[LDA] Al2 As3 In2 N1 (space group No. 6), +2.4% uniaxial strain along [100], other dimensions held: average DOS within approximately ±0.2 eV of the Fermi level = 0.086 states/eV per atom, E_strained − E_unstrained = 3.593 meV/atom, longitudinal stress in uniaxial tension (+) or compression (−) = 2.400 GPa
[r2SCAN] Cu1 La1 P1 S1 (space group No. 129): average DOS within approximately ±0.2 eV of the Fermi level = 0.216 states/eV per atom
[optB88-vdW] C3 Hf2 W1 (space group No. 139): average DOS within approximately ±0.2 eV of the Fermi level = 0.356 states/eV per atom
[PBE] Co2 Ru1 Si3 (space group No. 123): average DOS within approximately ±0.2 eV of the Fermi level = 0.514 states/eV per atom
[PBE+rVV10L] O4 Ti1 W1 (space group No. 65), +2% uniaxial strain along [010]: average DOS within approximately ±0.2 eV of the Fermi level = 0.585 states/eV per atom
[PBE] Ba1 Cd2 S3 (space group No. 65): average DOS within approximately ±0.2 eV of the Fermi level = 0.088 states/eV per atom
[r2SCAN] NaWO3 (space group Pm-3m): average DOS within approximately ±0.2 eV of the Fermi level = 0.197 states/eV per atom
[PBEsol] Fe (space group No. 229): average DOS within approximately ±0.2 eV of the Fermi level = 0.921 states/eV per atom, average Fermi velocity = 4.363 10⁵ m/s, spin polarization around the Fermi energy = 40.99 %, maximum spin magnetic moment on a single atom = 2.074 Bohr magnetons [lab value: ordered moment = 2.2 μB (bcc, for Fe, 0 K, neutron diffraction)]
[PBEsol] C3 Hf1 N1 Zr3 (space group No. 160), +1.6% biaxial strain in the (0001) plane: average DOS within approximately ±0.2 eV of the Fermi level = 0.163 states/eV per atom, E_strained − E_unstrained = 10.13 meV/atom, average in-plane stress (tensile positive) = 8.211 GPa
[GFN1-xTB (tight binding)] Ge (space group No. 206): average DOS within approximately ±0.2 eV of the Fermi level = 0.176 states/eV per atom, total-energy difference E − E_P43212 = -13.72 meV/atom
[PW91] B2 YZn (space group No. 221): average DOS within approximately ±0.2 eV of the Fermi level = 1.144 states/eV per atom, average Fermi velocity = 2.977 10⁵ m/s
[PBEsol] Ag1 Ba3 N1 (space group No. 194) (remark: doubtful): average DOS within approximately ±0.2 eV of the Fermi level = 0.808 states/eV per atom
[r2SCAN] Ni2PdIn3 (space group Cmmm): average DOS within approximately ±0.2 eV of the Fermi level = 0.469 states/eV per atom
[RPBE] Co1 Mo1 Ru1 Ti3 (space group No. 99), +1% biaxial strain in the (001) plane: average DOS within approximately ±0.2 eV of the Fermi level = 0.771 states/eV per atom, spin polarization around the Fermi energy = -2.36 %, maximum spin magnetic moment on a single atom = 0.674 Bohr magnetons
[LDA (VWN)] Hf1 Te2 (space group No. 164), +2.4% uniaxial strain along [0001], other dimensions held: average DOS within approximately ±0.2 eV of the Fermi level = 0.310 states/eV per atom, average Fermi velocity = 5.138 10⁵ m/s
[r2SCAN] Sb2Se3 (space group Immm): average DOS within approximately ±0.2 eV of the Fermi level = 0.549 states/eV per atom
[WC] TaNbN2 (space group P3m1): average DOS within approximately ±0.2 eV of the Fermi level = 0.252 states/eV per atom, average Fermi velocity = 3.269 10⁵ m/s
[LDA] Hf1 Nb1 Si2 (space group No. 47): average DOS within approximately ±0.2 eV of the Fermi level = 0.551 states/eV per atom, average Fermi velocity = 5.258 10⁵ m/s
[PBEsol] Bi1 Fe1 O3 (space group No. 221): average DOS within approximately ±0.2 eV of the Fermi level = 0.532 states/eV per atom, spin polarization around the Fermi energy = -63.18 %, maximum spin magnetic moment on a single atom = 2.409 Bohr magnetons, total-energy difference E − E_R3c = 79.68 meV/atom [lab value: Bi1 Fe1 O3 (rhombohedrally distorted perovskite, R3c): ordered moment = 4.11 μB (single crystal, for Fe)]
[r2SCAN] TaNbC (space group P3m1), +3% biaxial strain in the (10-10) plane (remark: doubtful: the k-mesh, or the interpolation on it, may be too coarse): average DOS within approximately ±0.2 eV of the Fermi level = 0.275 states/eV per atom
[PBEsol] EuNb2O6 (space group P4/mmm), -2% uniaxial strain along [001] (remark: doubtful): average DOS within approximately ±0.2 eV of the Fermi level = 0.574 states/eV per atom, spin polarization around the Fermi energy = 77.72 %
[PBEsol] Sr2RuNbO6 (space group I4/m), -3% uniaxial strain along [110]: average DOS within approximately ±0.2 eV of the Fermi level = 0.325 states/eV per atom, spin polarization around the Fermi energy = -73.86 %, maximum spin magnetic moment on a single atom = 0.747 Bohr magnetons, E_strained − E_unstrained = 11.41 meV/atom, longitudinal stress in uniaxial tension (+) or compression (−) = -10.02 GPa
[LDA] Mo2N (space group I41/amd), -2.4% biaxial strain in the (001) plane: average DOS within approximately ±0.2 eV of the Fermi level = 0.650 states/eV per atom
[PBEsol] face-centered cubic Ti: average DOS within approximately ±0.2 eV of the Fermi level = 1.651 states/eV per atom, average Fermi velocity = 3.554 10⁵ m/s